When Fe₃InSn₂ [P6/mmm] is calculated with PBEsol+SOC (remark: not the ground state), the theoretical band-gap energy is 0.0 eV.

When LiSr₂NS [P4/mmm] is calculated with r2SCAN, the reciprocal of the direction-averaged inverse hole effective mass is 0.749 m0.

We ran PBEsol on RbScTe2 [R-3m] and found that its reciprocal of the direction-averaged inverse hole effective mass is 0.267 m0, its G_VRH is 19.29 GPa, its Young's modulus (Voigt–Reuss–Hill average) is 48.38 GPa, its c11 is 59.10 GPa and its c12 is 17.16 GPa.

When Cs₄TlI₄Cl [I4] (-1.6% [100] uniaxial strain) is calculated with PET-OMAD-S (machine-learned potential), the cell volume per atom is 50 A^3/atom.

We ran HSE06 on HfNbSi₂CGe₃ [Cm] and found that its E_form is 0.1 eV per atom.

We ran rVV10 on PCl₃ [P1̄] and found that its cell volume per atom is 27 A^3/atom.

We ran MACE-MPA-0 (machine-learned potential) on WIrTiAl [F-43m] and found that its lowest optical phonon frequency at Γ (imaginary shown as negative) is 87.29 1/cm.

When TaTiN [P4/nmm] is calculated with r2SCAN, the E_form is -0.9 eV per atom.

When 1T-PtS₂ [P3̄m1] (+3% (101̄0) biaxial strain) is calculated with GFN1-xTB (tight binding) (remark: without LO-TO splitting), the highest Γ-point phonon frequency is 323 1/cm. Measurements on PtS2 (P-3m1) find a highest zone-centre phonon of 343 cm⁻¹ (film, Raman).

When KSrRhH6 [F-43m] is calculated with PET-OMAD-S (machine-learned potential), the E_form is -0.5 eV per atom.

We ran LDA on CaYSe2 [P4/mmm] and found that its cell volume per atom is 23 A^3/atom.

When MgSbO₂F [P2₁/m] is calculated with r2SCAN+rVV10, the lowest optical phonon frequency at Γ (imaginary shown as negative) is 88.29 1/cm.

When Na6OS2 [P-3m1] is calculated with SCAN+rVV10, the theoretical minimum direct band gap is 2.450 eV.

We ran HSE06 on SrLa₂TiO₆ [C2/m] and found that its theoretical minimum direct band gap is 4.865 eV.

When BaMgGaSn₂ [I4̄m2] is calculated with LDA, the E_form is -0.5 eV per atom.

We ran r2SCAN on BaPdH₆ [R3̄m] and found that its E_form is -0.3 eV per atom.